Task: estimate the GGA-PBEsol result for Ag5Ge (C2/m).
Answer: lowest ω_opt(Γ) (< 0 if imaginary) 67.26 cm^-1

Q: What does HSE06 give for Al3N2Sb (No. 156)?
A: The calculated band gap E_g is 0.00 eV.

Task: estimate the rVV10 result for BaZnAsI (R-3m).
Answer: VRH shear modulus G 12.33 GPa, E_Hill 31.75 GPa, single-crystal elastic constant C11 45.80 GPa, single-crystal elastic constant C12 15.61 GPa, single-crystal elastic constant C13 15.19 GPa and single-crystal elastic constant C33 40.71 GPa

Q: What does HSE06 give for KMgZnBO3Br2 (No. 146) (remark: without LO-TO splitting)?
A: The highest-frequency Γ mode without LO–TO splitting is 1283 cm^-1.

Q: What does HSE06 give for RbAuSe2O8 (No. 2)?
A: The calculated band gap E_g is 3.74 eV.

Q: What does LDA give for rock-salt CsF (No. 225) (+1.6% uniaxial strain along [001])?
A: The harmonic average of the effective mass of holes over crystal directions is 1.872 m_e, the energy relative to the unstrained structure is 1.173 meV/atom and the uniaxial stress (tension positive) is 0.975 GPa.

Q: What does HISS give for 1T-PdSe2?
A: The calculated band gap E_g is 0.00 eV.
When PdSe2 (distorted pyrite-type orthorhombic, Pbca) is measured, the band gap is 0.4 eV.

Q: What does rVV10 give for ZrS2 (No. 166) (remark: without LO-TO splitting)?
A: The highest-frequency Γ mode without LO–TO splitting is 332 cm^-1.
When ZrS2 (P-3m1) is measured, the highest zone-centre phonon is 335 cm⁻¹ (Raman at room temperature).